First-principles data

crystal, space group, case, experiment, theory, remark, ΔEf [eV per atom]
BaCaZrNbO6, Cm, 1 + 1 superlattice, -, DFT-r2SCAN, -, -3.31
monoclinic Pb₂Sn₂S₂TeSe, Pm, "m/n superlattice, m = 2, n = 2", -, PET-MAD-S 1.6 (machine-learned potential), -, -0.50
SnSe2, I-42d, -, SnSe2 (P-3m1): formation enthalpy = -125 kJ/mol (298 K), PW91, doubtful: it relaxed to a cell whose proportions differ from the given one's by over 8%, -0.31
orthorhombic arsenic sulfoiodide, Pnma, -, -, PBE+D3(BJ), -, -0.36
CrMoNi6, P21/m, 2 + 2 superlattice, -, AM05, not the ground state; doubtful, -0.08
tetragonal WSiGe, P4/mmm, "m/n superlattice, m = 1, n = 1", -, DFT-PBE, -, -0.10
PbSnSSe, R3m, -, -, PET-OMat-S (machine-learned potential), -, -0.49
MnP-type palladium monogermanide, -, -, -, MACE-MPA-0 (machine-learned potential), -, -0.46
ordered GaSe₀.₅S₀.₅, -, 2D slab, -, rSCAN, doubtful: it includes the strain energy of another functional's geometry, -0.73
tetragonal SnGeSTe, P4mm, -, -, DFT-PBEsol, -, -0.25
orthorhombic TiMo₂RuCN, Imm2, "m/n superlattice, m = 1, n = 1", -, DFT-r2SCAN, -, -0.36
Co2Ni2SiGe3, Pm, 1 + 1 superlattice, -, DFT-PBEsol, -, -0.41
monoclinic PdNiTe₄, P2/m, -, -, DFT-r2SCAN, doubtful: it includes the strain energy of another functional's geometry, -0.27
orthorhombic ordered PbS₀.₂₅Se₀.₇₅, Pmm2, -, -, rev-vdW-DF2, -, -0.60
orthorhombic Cu₂NiSn, Cmcm, -, "Cu2NiSn (alloy, Fm-3m): formation enthalpy = -56.39 kJ/mol, or -0.1461 eV/atom (298 K, tin solution drop calorimetry)", DFT-r2SCAN, doubtful: it includes the strain energy of another functional's geometry, -0.03
monoclinic Na₆ZnAlSn, C2/m, "m/n superlattice, m = 2, n = 2", -, SevenNet-l3i5 (machine-learned potential), -, -0.05